Simulation summary

HSEsol predicts that tetragonal FeNi5 (P4/mmm, No. 123) (remark: without LO-TO splitting) has a highest phonon wavenumber at q = 0 (without LO–TO splitting) of 298 1/cm. DFT-HSE06 gives hexagonal Au4SnY (P6/mmm, No. 191) (remark: without LO-TO splitting) a highest phonon wavenumber at q = 0 (without LO–TO splitting) of 189 1/cm. DFT-PBEsol predicts that cubic Ir2ScZr (Fm-3m, No. 225) (remark: without LO-TO splitting) has a highest phonon wavenumber at q = 0 (without LO–TO splitting) of 258 1/cm. DFT-PBEsol gives trigonal Ca2GeSe3 (P-3m1, No. 164) (remark: without LO-TO splitting) a highest phonon wavenumber at q = 0 (without LO–TO splitting) of 254 1/cm. DFT-r2SCAN gives triclinic O2Y (P-1, No. 2) (remark: without LO-TO splitting) a highest phonon wavenumber at q = 0 (without LO–TO splitting) of 1024 1/cm. DFT-r2SCAN predicts that cubic Al8HgPt3 (Pm-3m, No. 221) (remark: without LO-TO splitting) has a highest phonon wavenumber at q = 0 (without LO–TO splitting) of 333 1/cm. DFT-HSE06 gives beta-Sn (I41/amd) (+1.6% biaxial strain in the (100) plane, other dimensions held) (remark: without LO-TO splitting) a highest phonon wavenumber at q = 0 (without LO–TO splitting) of 120 1/cm. Measurements on unstrained Sn (beta-Sn, body-centred tetragonal, I41/amd) find a highest zone-centre phonon of 125.1 cm⁻¹ (300 K, Raman scattering). DFT-r2SCAN predicts that orthorhombic Ge4LuTa (Amm2, No. 38) (remark: without LO-TO splitting) has a highest phonon wavenumber at q = 0 (without LO–TO splitting) of 237 1/cm.